Computed values

tetragonal CuAsO4 (space group I-4, #82), point defect Au_Cu, 1-in-4 replacement by DD-RSH-CAM (remark: doubtful) -> theoretical widest band gap in the vicinity of the Fermi level 3.483 eV
trigonal Mg3Zn5S5Se3 (space group P3m1, #156) by DFT-HSE06 -> theoretical widest band gap in the vicinity of the Fermi level 2.588 eV, theoretical HOMO-LUMO energy gap ΔEHL 2.588 eV
hexagonal CaP (space group P-62m, #189), point defect As_P (site 2 of 2), 1-in-36 replacement by DFT-PBEsol -> theoretical widest band gap in the vicinity of the Fermi level 0.254 eV, theoretical HOMO-LUMO energy gap ΔEHL 0.254 eV
Ga8Te2Se5S (space group P1), As substituting for Te (site 2 of 2), 1 in 4 by HSE06+D3(BJ) (remark: doubtful) -> theoretical widest band gap in the vicinity of the Fermi level 1.386 eV
wurtzite ZnTe (space group P63mc), Au substituting for Zn, 1 in 18 by DFT-PBEsol -> theoretical widest band gap in the vicinity of the Fermi level 1.057 eV, theoretical HOMO-LUMO energy gap ΔEHL 0.000 eV [experimental value: ZnTe (P63mc): band gap 2.3 eV (nanostructure, micro-photoluminescence of single nanowires at room temperature)]
Cd4ZnTe5 (space group Cm), neutral Te vacancy (site 1 of 5), 30-atom cell by GW (G0W0@r²SCAN) -> theoretical widest band gap in the vicinity of the Fermi level 2.019 eV, theoretical HOMO-LUMO energy gap ΔEHL 2.019 eV [experimental value: undoped Cd4ZnTe5 (alloy, F-43m): band gap 1.57 eV (300 K, optical transmission cut-on)]
MgCd2Zn2O5 (space group I-4m2), neutral Li interstitial, 50-atom cell by DFT-HSE06 -> theoretical widest band gap in the vicinity of the Fermi level 1.861 eV, theoretical HOMO-LUMO energy gap ΔEHL 0.000 eV
Cs2Pb2STe2 (space group C2/m), neutral Pb-on-S antisite, 28-atom cell by PBE0 -> theoretical widest band gap in the vicinity of the Fermi level 1.335 eV, theoretical HOMO-LUMO energy gap ΔEHL 1.335 eV, total magnetic moment per cell 2 μ_B, maximum spin magnetic moment on a single atom 0.715 μ_B
triclinic H4MnPO5F (space group P-1, #2) by r²SCANh -> theoretical widest band gap in the vicinity of the Fermi level 4.490 eV, theoretical HOMO-LUMO energy gap ΔEHL 4.490 eV, maximum spin magnetic moment on a single atom 4.619 μ_B
UPb2TeO8 (space group P21/c), neutral O vacancy (site 3 of 4), 24-atom cell by PBEsol+U (remark: doubtful) -> theoretical widest band gap in the vicinity of the Fermi level 1.979 eV
rhombohedral Hg3ZnSe2Te2 (space group R3m, #160), neutral point defect Hg_Se (next to 1 Hg and 3 Zn), 32 atoms per supercell by DFT-HSE06 -> theoretical widest band gap in the vicinity of the Fermi level 0.203 eV, theoretical HOMO-LUMO energy gap ΔEHL 0.203 eV
rhombohedral BaHfS3 (space group R-3c, #167), point defect Sr_Ba, 1-in-6 replacement by EV93 -> theoretical widest band gap in the vicinity of the Fermi level 1.536 eV, theoretical HOMO-LUMO energy gap ΔEHL 1.536 eV
rhombohedral CaThI6 (space group R-3, #148) by SCAN -> theoretical widest band gap in the vicinity of the Fermi level 3.409 eV, theoretical HOMO-LUMO energy gap ΔEHL 3.409 eV
triclinic Ba2CaAl2P4 (space group P-1, #2), point defect Lu_Ca, 1-in-4 replacement by DFT-HSE06 -> theoretical widest band gap in the vicinity of the Fermi level 0.771 eV, theoretical HOMO-LUMO energy gap ΔEHL 0.000 eV
tetragonal AgH4WNS4 (space group I-4, #82) by rev-vdW-DF2 -> theoretical widest band gap in the vicinity of the Fermi level 1.593 eV, theoretical HOMO-LUMO energy gap ΔEHL 1.593 eV
tetragonal ZnSb2 (space group P43212, #96) by DFT-r2SCAN -> theoretical widest band gap in the vicinity of the Fermi level 1.028 eV, theoretical HOMO-LUMO energy gap ΔEHL 1.028 eV
trigonal SnSSe (space group P3m1, #156), neutral point defect S_Sn (site 3 of 4), 36 atoms per supercell by PBEsol+D3 -> theoretical widest band gap in the vicinity of the Fermi level 0.664 eV, theoretical HOMO-LUMO energy gap ΔEHL 0.664 eV [experimental value: SnSSe (alloy, P-3m1): band gap 1.59 eV (nanostructure, diffuse reflectance)]
rhombohedral Mg2YBiO6 (space group R3, #146) by DFT-HSE06 -> theoretical widest band gap in the vicinity of the Fermi level 3.575 eV, theoretical HOMO-LUMO energy gap ΔEHL 3.405 eV
trigonal In5Ga2AlN8 (space group P3m1, #156), point defect Hg_In (site 1 of 5), 1-in-20 replacement by DFT-HSE06 (remark: doubtful: the k-mesh, or the interpolation on it, may be too coarse) -> theoretical widest band gap in the vicinity of the Fermi level 0.897 eV
orthorhombic MgScInS4 (space group Imma, #74), point defect Cr_Sc, 1-in-4 replacement by optB88-vdW+U -> theoretical widest band gap in the vicinity of the Fermi level 0.741 eV, theoretical HOMO-LUMO energy gap ΔEHL 0.741 eV
double perovskite Sr2CoNbO6 (space group Fm-3m, #225), point defect As_O, 1-in-24 replacement by DFT-r2SCAN -> theoretical widest band gap in the vicinity of the Fermi level 0.237 eV, theoretical HOMO-LUMO energy gap ΔEHL 0.022 eV
monoclinic Ga2AlP3 (space group Cm, #8), neutral point defect Al_i, 36 atoms per supercell by DFT-HSE06 -> theoretical widest band gap in the vicinity of the Fermi level 1.266 eV, theoretical HOMO-LUMO energy gap ΔEHL 0.000 eV
orthorhombic CuSiO3 (space group Pmma, #51) by mBEEF (remark: not the ground state) -> theoretical widest band gap in the vicinity of the Fermi level 1.631 eV, theoretical HOMO-LUMO energy gap ΔEHL 1.506 eV [experimental value: CuSiO3 (dehydrated dioptase, R-3): band gap 3.52 eV (powder, 300 K, UV-VIS reflectance)]
Bi2Sb4Se3Te6 (space group P1) by M06-SX -> theoretical widest band gap in the vicinity of the Fermi level 0.689 eV, theoretical HOMO-LUMO energy gap ΔEHL 0.689 eV